First-principles data

[CHGNet 0.3.0 (machine-learned potential)] La2FeZnO6 (space group R-3, No. 148), at 15 gigapascals: atomic volume = 11 Å^3/atom
[rVV10] BiSb3SeTe5 (space group Cm, No. 8): atomic volume = 34 Å^3/atom
[CHGNet 0.3.0 (machine-learned potential)] YPd2Ga (space group P6_3/mmc, No. 194), at 9 gigapascals: atomic volume = 18 Å^3/atom
[PET-OMAD-S (machine-learned potential)] Hf2SnC (space group R3m): atomic volume = 17 Å^3/atom
[SOGGA] Ba2H3Br (space group P-3m1): atomic volume = 20 Å^3/atom [experiment: volume = 21.56 Å³/atom (diffraction)]
[r2SCAN+SOC] AlTlBi2 (space group I-42d, No. 122): atomic volume = 37 Å^3/atom
[DFT (PBEsol)] Y2CN2O2 (space group P-3m1, No. 164): atomic volume = 14 Å^3/atom
[DFT-LDA] β-PbO2 (space group P42/mnm): atomic volume = 14 Å^3/atom [experiment: volume = 13.88 Å³/atom (diffraction)]
[r2SCAN+SOC] Ta2NbIr (space group P4_2/mmc, No. 131): atomic volume = 17 Å^3/atom
[r2SCAN meta-GGA] WTi4C5 (space group P-6m2, No. 187): atomic volume = 11 Å^3/atom
[revM06] NaAlTe2 (space group I-42d, No. 122) (remark: doubtful: it relaxed to a cell whose proportions differ from the given one's by over 8%): atomic volume = 33 Å^3/atom
[optPBE-vdW] TaAuPtPd (space group I-4m2, No. 119): atomic volume = 16 Å^3/atom
[r2SCAN meta-GGA] Zn4SeTe3 (space group Cmmm, No. 65): atomic volume = 22 Å^3/atom
[vdW-DF3-opt2] PdZn2 (space group P-3m1, No. 164): atomic volume = 15 Å^3/atom
[PET-OMAD-S (machine-learned potential)] Pt2CdGa (space group P4/mmm): atomic volume = 16 Å^3/atom
[MACE-MPA-0 (machine-learned potential)] Ca2Cu2AsSb (space group P-6m2, No. 187): atomic volume = 22 Å^3/atom